DFT results

With r2SCANh, we obtain for Ba2TbNbO6 (I4/m) a formation energy of -3.4 eV per atom.

With r2SCANh, we obtain for AlBr3 (P21/c) a formation energy of -1.3 eV per atom. Measurements on AlBr3 (P21/c) find a formation enthalpy of -123.4 kcal/mol, or -1.338 eV/atom (298 K).

Calculations on skutterudite cobalt triantimonide with DFT-PBE yield a formation energy of -0.2 eV per atom. In the lab, it shows a formation enthalpy of -66 kJ/mol, or -0.17 eV/atom (298 K, thermochemical tables).

Calculations on BiCu3O2(SeO3)2Cl (Pmmn) with r2SCAN+rVV10, corrected for spin-orbit coupling yield a formation energy of -0.9 eV per atom.

Calculations on ferroelectric lithium metaniobate (R3c) with r2SCAN+D3 yield a formation energy of -2.8 eV per atom. Experimentally, it has a formation enthalpy of -1342 kJ/mol, or -2.782 eV/atom (rhombohedral, powder, 298 K, oxide melt solution calorimetry with thermochemical cycle).

Calculations on Ga2SnGeS6 (Fdd2) with DFT-PBE yield a formation energy of -0.5 eV per atom.

With r2SCAN+D4, we obtain for BaCoF4 (Cmc21) a formation energy of -3.2 eV per atom.

With DFT-r2SCAN, we obtain for A15 V3Ge a formation energy of -0.4 eV per atom. In the lab, it shows a formation enthalpy of -141.2 kJ/mol (cubic, 298 K).

With r2SCANh, we obtain for sulvanite copper niobium sulfide a formation energy of -0.8 eV per atom.

Calculations on Heusler Mn2VAl with AM05 yield a formation energy of -0.3 eV per atom.

Calculations on siderite (iron(II) carbonate) (R-3c) with rev-vdW-DF2 yield a formation energy of -1.3 eV per atom. As measured, FeCO3 (R-3c) has a formation enthalpy of -740.57 kJ/mol (siderite, 298 K).

Calculations on wurtzite-stannite CZSiS with r2SCAN0 yield a formation energy of -0.8 eV per atom.

Calculations on titanium trisulphide (TiS3) (P21/m) with PBE0 yield a formation energy of -1.1 eV per atom.

Calculations on thallium bismuth disulfide (TlBiS2) (R-3m) with DFT-r2SCAN yield a formation energy of -0.5 eV per atom.

With DFT-r2SCAN, we obtain for rock-salt rubidium bromide (Fm-3m) a formation energy of -2.0 eV per atom. When RbBr (Fm-3m) is measured, the formation enthalpy is -389.2 kJ/mol (298 K, thermochemical table).

Calculations on cotunnite-type SnCl2 (Pnma) with vdW-DF2 yield a formation energy of -1.3 eV per atom. Experiment gives SnCl2 (Pnma) a formation enthalpy of -325.1 kJ/mol (298 K, tabulated standard enthalpy of formation).